Q: What does PBE+D3(BJ) give for orthorhombic MgZnO₂ [Pmma, No. 51] (+2% (100) biaxial strain, out-of-plane dimension fixed)?
A: The calculated direct gap E_g,dir is 2.244 eV.
When MgZnO2 (alloy, P63mc) is measured, the band gap is 4.5 eV (film).